First-principles data

DFT-r2SCAN predicts that TlNaO2 (space group R-3m) has a cell volume per atom of 13.4 Å³/atom.
DFT-r2SCAN predicts that CeLaSi2 (space group Pmc2_1) has a cell volume per atom of 25.2 Å³/atom.
r²SCAN+rVV10 predicts that BeK4Sb2 (space group R-3m) has a cell volume per atom of 39.7 Å³/atom.
DFT-r2SCAN gives ZnNaP (space group P6_3/mmc) a cell volume per atom of 19.9 Å³/atom.
DFT-r2SCAN gives monoclinic scandium oxyfluoride a cell volume per atom of 11.4 Å³/atom. When it is measured, the volume is 11.46 Å³/atom (diffraction).
DFT-r2SCAN predicts that Cs2GeF6 (cesium hexafluorogermanate) (space group P-3m1) has a cell volume per atom of 18.1 Å³/atom. As measured, Cs2GeF6 (Fm-3m) has a volume of 20.18 Å³/atom (diffraction).
DFT-r2SCAN predicts that cubic titanium trialuminide has a cell volume per atom of 15.5 Å³/atom.
DFT-r2SCAN predicts that LiScO2 (lithium scandate) (space group I4_1/amd) has a cell volume per atom of 10.1 Å³/atom.
DFT-r2SCAN predicts that NiRe3 (space group P6_3/mmc) has a cell volume per atom of 13.6 Å³/atom.
r²SCAN+D4 predicts that SmSI-type hafnium nitride chloride has a cell volume per atom of 17.2 Å³/atom.
r²SCAN+rVV10 gives rock-salt tin arsenide (space group Fm-3m) a cell volume per atom of 23.4 Å³/atom.
DFT-r2SCAN predicts that Nb4FeGe (space group P4/mcc) has a cell volume per atom of 16.5 Å³/atom.
DFT-r2SCAN gives YSr2SbO6 (space group Fm-3m) a cell volume per atom of 14.3 Å³/atom.
r²SCAN+rVV10 predicts that CdTl2GeSe4 (space group I-42m) has a cell volume per atom of 26.9 Å³/atom.
DFT-r2SCAN predicts that TlLiCs2F6 (space group Fm-3m) has a cell volume per atom of 16.8 Å³/atom.
DFT-r2SCAN gives Pt2ThSi2 (space group P4/nmm) a cell volume per atom of 17.9 Å³/atom.
r²SCAN+rVV10 predicts that Sr2BiCl (space group R-3m) has a cell volume per atom of 34.6 Å³/atom.
r²SCAN+rVV10 predicts that Hg3ZnTe4 (space group P-43m) has a cell volume per atom of 33.0 Å³/atom.
r²SCAN+rVV10 predicts that ZnKAs (space group P6_3/mmc) has a cell volume per atom of 25.7 Å³/atom. Experimentally, it has a volume of 26.43 Å³/atom (diffraction).
DFT-PBEsol predicts that Sr2SbH2 (space group I4/mmm) has a cell volume per atom of 21.8 Å³/atom.
r²SCAN+rVV10 predicts that half-Heusler YPdSb (space group F-43m) has a cell volume per atom of 23.4 Å³/atom.
r²SCAN+rVV10 gives BiCa2Cl (space group R-3m) a cell volume per atom of 30.2 Å³/atom.
DFT-r2SCAN gives NiErH3 (space group Pm-3m) a cell volume per atom of 8.4 Å³/atom.
DFT-r2SCAN gives AlAgCs2F6 (space group Fm-3m) a cell volume per atom of 16.4 Å³/atom.